We ran DFT-LDA on cesium lanthanum telluride (CsLaTe2) (R-3m) and found that its bulk modulus is 31 GPa.

When CrNbCN (R3m) is calculated with GGA-PBEsol, the magnetic moment is 0.45 μB per atom.

When scandium gallium aluminum nitride (ScGaAl4N6) (Cm) is calculated with PET-MAD-S 1.6 (machine-learned potential) (remark: without LO-TO splitting), the highest zone-center phonon is 819 cm⁻¹.

We ran PET-OMAD-S+D3(BJ) (machine-learned potential) on InGa3Se2S2 (P3m1) and found that its formation energy is -0.56 eV per atom.

We ran GGA-PBE on Si2GeO6 (C222) (+1% biaxial strain in the (001) plane) and found that its electron effective mass is 0.54 electron masses.

We ran r²SCAN on Th2Pd (I4/mcm) and found that its density is 11.86 g/cm³, its mean distance to the nearest neighbour is 3.073 Å, its lattice constant a is 7.328 Å, its lattice constant c is 5.951 Å and its mean distance from the Pd site to its 10 nearest neighbours is 3.093 Å. In the lab, it shows a = 7.33, c = 5.93 Å (CuAl2 type).

When a sheet of Al2BN3 (+2% biaxial strain in its plane) is calculated with GGA-PBEsol, the mean distance to the nearest neighbour is 1.608 Å, the height between the outermost atoms is 0.000 Å, the shortest distance from B to its first shell of neighbours is 1.493 Å and the longest distance from B to its first shell of neighbours is 1.493 Å.

When Al3PAs2 (P3m1) is calculated with HSE03, the theoretical smallest direct gap is 2.649 eV.

When intermetallic Fe3Co2Ni7 (P-4m2) is calculated with RPBE, the magnetic moment is 1.35 μB per atom.

When BVO4 (I-4) is calculated with vdW-DF (remark: doubtful), the electron effective mass is 2.89 electron masses.

We ran DFT-LDA on hafnium niobium molybdenum carbide (Hf2NbMoC4) (R3m) and found that its density of states within about 0.2 eV of the Fermi level is 0.327 states/eV per atom.

When thallium tantalum oxide (TlTaO3) (Pbcm) is calculated with DFT-LDA, the theoretical band gap is 2.95 eV.

When InGa2Al2N5 (R3m) (-0.8% biaxial strain in the (11-20) plane) is calculated with GGA-PBEsol, the electron effective mass is 0.19 electron masses.

We ran GGA-PBE on lead strontium hafnium oxide (PbSrHf2O6) (Pmm2) and found that its bulk modulus is 136 GPa.

We ran GGA-PBEsol on lanthanum orthotantalate (LaTaO4) (C2/m) and found that its mean distance from the La site to its 6 nearest neighbours is 2.405 Å.

We ran r²SCAN on rock salt caesium fluoride (+1% biaxial strain in the (001) plane) (remark: without LO-TO splitting) and found that its highest zone-center phonon is 134 cm⁻¹. Experimentally, CsF (Fm-3m) has a highest zone-centre phonon of 127 cm⁻¹ (film, far-infrared transmission).